{"formula": "Hf2WTiO8", "sg": "C2/m", "case": "+1.6% (010) biaxial strain, out-of-plane dimension fixed", "xc": "SCAN", "theoretical bandgap energy [eV]": 0.00}
{"formula": "TiTa3O8", "sg": "P4/mmm", "xc": "PBE+rVV10L+U", "theoretical bandgap energy [eV]": 0.00}
{"formula": "ordered Sn0.25Si0.25Ge0.5", "sg": "P3m1", "xc": "HSE06", "theoretical bandgap energy [eV]": 0.00}
{"formula": "ordered PbS0.5Se0.5", "sg": "Pmm2", "experiment": "PbS0.5Se0.5 (alloy, Fm-3m): band gap 0.33 eV (300 K)", "xc": "HSE06@PBE", "theoretical bandgap energy [eV]": 0.87}
{"formula": "W2SiGe", "sg": "C2/m", "xc": "r²SCAN", "theoretical bandgap energy [eV]": 0.00}
{"formula": "PtAuIn4", "sg": "R-3m", "case": "+0.75% (0001) biaxial strain", "xc": "PBE", "theoretical bandgap energy [eV]": 0.00}
{"formula": "BiSbSe3", "case": "atomically thin sheet", "xc": "HSE06", "theoretical bandgap energy [eV]": 1.12}
{"formula": "TiSnF8", "case": "sheet, +1% biaxial strain in its plane", "xc": "HSEsol", "theoretical bandgap energy [eV]": 6.03}
{"formula": "thortveitite-type magnesium pyroarsenate", "sg": "C2/m", "case": "+2% [100] uniaxial strain, lateral dimensions fixed", "xc": "PBE", "theoretical bandgap energy [eV]": 2.96}
{"formula": "D022 NbAl3", "sg": "I4/mmm", "case": "+1.5% biaxial strain in the (001) plane", "experiment": "unstrained NbAl3 (phase not stated): band gap 0 eV (metallic, no gap)", "xc": "PBEsol", "theoretical bandgap energy [eV]": 0.00}
{"formula": "rubidium auride (RbAu)", "sg": "Pm-3m", "case": "-4.5% (001) biaxial strain, out-of-plane dimension fixed", "xc": "PBE0", "theoretical bandgap energy [eV]": 0.00}
{"formula": "Sb2SeTe2", "sg": "R3m", "case": "+1.6% (0001) biaxial strain", "experiment": "unstrained Sb2SeTe2 (alloy, R-3m): band gap 0.42 eV (98 K, FTIR)", "xc": "GW (G0W0@PBEsol)", "remark": "doubtful: the gap is so narrow that the bands may be crossed or inverted", "theoretical bandgap energy [eV]": 0.10}